{"compound": "orthorhombic NiYGe3", "space_group": "#65", "method": "PBE+D3", "E_form [eV atom⁻¹]": -0.65}
{"compound": "rock-salt LaS", "space_group": "Fm-3m", "method": "revTPSS", "long-wavelength transverse optical (TO) phonon frequency [1/cm]": 266}
{"compound": "orthorhombic Ag2GeS3", "space_group": "#36", "method": "vdW-DF3-opt2", "E_form [eV atom⁻¹]": -0.23, "measured": "formation enthalpy = -198 kJ/mol (298 K, EMF)"}
{"compound": "rutile zinc fluoride", "space_group": "#136", "method": "HSEsol", "theoretical bandgap [eV]": 6.07, "measured": "band gap = 7.0 eV"}
{"compound": "zircon-type thulium phosphate", "method": "PBE+D3", "remark": "without LO-TO splitting", "top zone-centre optical mode [1/cm]": 1037, "measured": "highest zone-centre phonon = 1065 cm⁻¹ (single crystal, 295 K, polarised Raman scattering)"}
{"compound": "alpha-cesium chloride", "method": "r2SCAN+rVV10", "total (electronic + ionic) dielectric constant": 6.6, "measured": "static permittivity = 7.2 (infrared reflectivity oscillator fit)"}
{"compound": "orthorhombic ZnCs2Ge3Se8", "space_group": "#19", "method": "RPBE", "remark": "it relaxed far from the starting structure", "E_form [eV atom⁻¹]": -0.65}
{"compound": "monoclinic beryllium hexaaluminate", "space_group": "#14", "method": "r2SCAN0", "theoretical Eg^dir [eV]": 8.97}
{"compound": "B27-titanium monoboride", "method": "LAK", "volume per atom [Å^3/atom]": 10.8, "measured": "volume = 10.67 Å³/atom (diffraction)"}
{"compound": "tetragonal Rh2GdSi2", "space_group": "#139", "method": "r2SCAN+rVV10", "volume per atom [Å^3/atom]": 16.3}
{"compound": "DyVO4", "space_group": "I41/amd", "method": "AM05", "isotropic modulus of rigidity [GPa]": 52.0, "orientation-averaged Young's modulus [GPa]": 138, "isotropic Poisson ratio ν": 0.331, "C11 [GPa]": 245, "C12 [GPa]": 47.9, "C13 [GPa]": 85.7, "measured": "C11 = 242 GPa, C12 = 50 GPa (tetragonal I4_1/amd, 298 K, Brillouin scattering)"}
{"compound": "hexagonal beryllium", "space_group": "#194", "method": "revPBE", "bulk elastic modulus [GPa]": 119, "measured": "bulk modulus = 120 GPa (298 K)"}
{"compound": "tetragonal gadolinium dicarbide", "space_group": "#139", "method": "r2SCAN+D4", "volume per atom [Å^3/atom]": 14.3}
{"compound": "KF", "space_group": "Fm-3m", "system": "on the r2SCAN structure", "method": "G₀W₀@r2SCAN", "theoretical Eg^dir [eV]": 10.66, "measured": "band gap = 11.0 eV"}
{"compound": "tetragonal diplatinum silicide", "method": "r2SCAN+D3", "cell length a [Å]": 3.931, "cell parameter along the c axis [Å]": 5.914, "measured": "a = 3.933, c = 5.91 Å (tetragonal)"}
{"compound": "paramelaconite (Cu4O3)", "method": "DFT-PBEsol", "E_form [eV atom⁻¹]": -0.50}
{"compound": "rock salt sodium chloride", "space_group": "#225", "method": "vdW-DF3-opt2", "remark": "without LO-TO splitting", "top zone-centre optical mode [1/cm]": 175, "measured": "NaCl (Fm-3m): highest zone-centre phonon = 164 cm⁻¹ (film, far-infrared transmission)"}
{"compound": "NiCr2O4", "space_group": "Fd-3m", "method": "r2SCANh", "volume per atom [Å^3/atom]": 10.2, "measured": "volume = 10.24 Å³/atom (302 K, diffraction)"}
{"compound": "orthorhombic Cu3Bi6S10I", "space_group": "#62", "method": "rVV10", "E_form [eV atom⁻¹]": -0.36}
{"compound": "alpha-dicobalt silicide", "method": "MACE-MPA-0 (a learned potential that was trained on PBE), at its own relaxed structure and not DFT's", "E_form [eV atom⁻¹]": -0.46, "measured": "formation enthalpy = -27.6 kcal/mol (298 K, listed as formation energy)"}
{"compound": "alpha-uranium disilicide", "method": "HSE06+D3", "U spin moment [Bohr magnetons]": 2.23}
{"compound": "KOH", "space_group": "P21/c", "method": "MS2", "cell length a [Å]": 5.694, "b [Å]": 3.947, "cell parameter along the c axis [Å]": 7.875, "beta [deg]": 110.67, "measured": "a = 5.947 Å (77 K, neutron powder diffraction, on the paper's own axes)"}
{"compound": "rhombohedral vanadium sesquioxide", "method": "BEEF-vdW", "bulk elastic modulus [GPa]": 195, "measured": "bulk modulus = 173.5 GPa"}
{"compound": "cubic gallium phosphide", "method": "HSE06+D3", "highest vibrational frequency at Γ including longitudinal-transverse optical splitting [1/cm]": 416, "long-wavelength LO phonon frequency ωLO [1/cm]": 416, "measured": "zone-centre LO phonon = 50.1 meV (300 K)"}
{"compound": "hexagonal potassium nonahydridorhenate", "space_group": "#189", "method": "DFT-PBE", "volume per atom [Å^3/atom]": 12.4, "measured": "volume = 12.30 Å³/atom (diffraction)"}
{"compound": "tetragonal perovskite lead titanate", "method": "HSE06+D3", "volume per atom [Å^3/atom]": 12.3, "measured": "volume = 12.66 Å³/atom (90 K, diffraction)"}
{"compound": "CdCl2-type nickel chloride", "method": "HSEsol", "remark": "in its own antiferromagnetic order", "net spin moment [μ_B/atom]": 0.00}
{"compound": "rhombohedral lithium nitrate", "space_group": "#167", "method": "DFT-PBEsol", "volume per atom [Å^3/atom]": 9.5}
{"compound": "monoclinic GdCOB", "space_group": "#8", "method": "HSE06+D3", "total (electronic + ionic) dielectric constant": 9.9, "measured": "static permittivity = 9.4 (along a, capacitance at 100 kHz)"}
{"compound": "cubic europium hexaboride", "space_group": "#221", "method": "r2SCAN+D3", "bulk elastic modulus [GPa]": 161, "measured": "bulk modulus = 167 GPa (200 K, from elastic constants)"}
{"compound": "olivine-type Cd2GeO4", "space_group": "Pnma", "method": "revPBE", "E_form [eV atom⁻¹]": -1.25}
{"compound": "orthorhombic cesium metavanadate", "space_group": "#57", "method": "vdW-DF2", "cell length a [Å]": 5.618, "b [Å]": 12.423, "cell parameter along the c axis [Å]": 5.887, "measured": "a = 5.393, b = 12.249, c = 5.786 Å (diffraction, on the paper's own axes)"}